Ti6C5O (C2/m); LDA; density of states within about 0.4 eV of the Fermi level 0.281 states/eV per atom
NiHf$_{2}$P (P-1, no. 2), P-site Se, 1 of 8 replaced; HSE06 (remark: doubtful: it includes the strain energy of another functional's geometry); substitution energy 0.87 eV
CoC$_{6}$N$_{6}$H$_{8}$O$_{2}$ (C2/m, no. 12), neutral vacant N site (next to 1 C), 46-atom simulation cell; rVV10; net spin moment of the cell 5 μB; largest spin moment on one atom 2.577 μB
Sn$_{3}$InAg$_{4}$Ba$_{2}$ (C222, no. 21), Sn-site Ge (5-fold site), 1 of 9 replaced; SevenNet-l3i5 (machine-learned potential); substitution energy 0.23 eV
delta′-NbN (P6$_{3}$/mmc, no. 194); r2SCAN; lattice constant a 2.970 Å; lattice constant c 5.579 Å; density 8.330 g/cm³; mean distance to the nearest neighbour 2.210 Å; mean distance from Nb to its 6 nearest neighbours 2.210 Å; vs measured: a = 2.967, c = 5.538 Å (diffraction); NbN (hexagonal): density 8.4 g/cm³
PtPdV6SiGe3 (Pm); r2SCAN; mean distance from Si to its 10 nearest neighbours 2.613 Å; mean distance from Ge to its 10 nearest neighbours 2.635 Å
Mg$_{2}$BeSeS$_{2}$ (Cm, no. 8); PBEsol; formation energy -1.15 eV per atom
LiFrPo (P4/nmm, no. 129); PBEsol; electron effective mass 0.13 electron masses
NiPt$_{2}$Fe$_{3}$ (C2/m, no. 12), (010) face, thickness t = 7.9 Å; r2SCAN; calculated band gap 0.00 eV
YLaCa$_{2}$ (P4mm, no. 99), (110) face, thickness t = 10.5 Å; r2SCAN+SOC (remark: doubtful: it includes the strain energy of another functional's geometry); surface energy 0.66 J/m²
IrFeCaP$_{2}$ (I-4m2, no. 119), neutral P antisite on the Fe site, 25-atom simulation cell; r2SCAN; density of states within about 0.4 eV of the Fermi level 0.412 states/eV per atom
Au$_{2}$Ti$_{3}$Zr$_{3}$ (Pmm2, no. 25), neutral Ti antisite on the Zr site (site 1 of 2), 32-atom simulation cell; r2SCAN; density of states within about 0.4 eV of the Fermi level 1.010 states/eV per atom
Os$_{2}$PbSnBa$_{2}$O$_{12}$ (C2, no. 5); HSE06; magnetic moment 0.11 μB per atom
Pt$_{4}$Ni$_{4}$Fe (I4/mmm, no. 139); r2SCAN; density of states within about 0.4 eV of the Fermi level 0.713 states/eV per atom; spin polarisation near the Fermi level -46.69 %; largest spin moment on one atom 3.287 μB
SrZnC2N4 (P21/m); MVS; calculated widest gap near the Fermi level 3.845 eV; calculated gap between filled and empty levels 3.845 eV
Al$_{5}$Ga$_{5}$CdO$_{16}$ (Cm, no. 8), neutral vacant O site (site 12 of 12), 27-atom simulation cell; HSE06; calculated widest gap near the Fermi level 3.001 eV; calculated gap between filled and empty levels 3.001 eV